Computed values

[r2SCAN+rVV10] Cd3SbI3 (Amm2, No. 38): volume per atom = 40.2 A^3/atom
[r2SCAN] Cs3KS2 (Imm2): volume per atom = 60.1 A^3/atom
[r2SCAN] Y2Ti2O5S2 (I4/mmm, No. 139): volume per atom = 14.8 A^3/atom
[r2SCAN] Mn2SbTe (P-6m2, No. 187): volume per atom = 23.4 A^3/atom
[r2SCAN+rVV10] RbNi4O6 (rubidium nickel oxide) (R-3m, No. 166): volume per atom = 14.1 A^3/atom
[r2SCAN] Y-Co compound YCo2 (I41/amd, No. 141): volume per atom = 17.4 A^3/atom; vs experiment: YCo2 (Fd-3m): volume 15.65 Å³/atom (diffraction)
[r2SCAN] MgSiO3 (Cmme): volume per atom = 13.9 A^3/atom; vs experiment: MgSiO3 (Pbca): volume 10.42 Å³/atom (diffraction)
[r2SCAN+U] Ni4PdO5 (I4/m): volume per atom = 9.7 A^3/atom
[HSE06] KLiMg2H6 (potassium lithium magnesium hydride) (P-31m, No. 162): volume per atom = 14.1 A^3/atom
[r2SCAN] Mn2GeSiTe6 (R3, No. 146): volume per atom = 29.7 A^3/atom
[r2SCAN] RbLaHf2O6 (rubidium lanthanum hafnium oxide) (R32, No. 155): volume per atom = 13.9 A^3/atom
[PBE] Sc6ZrAs3 (scandium zirconium arsenide) (P63mc, No. 186): volume per atom = 21.1 A^3/atom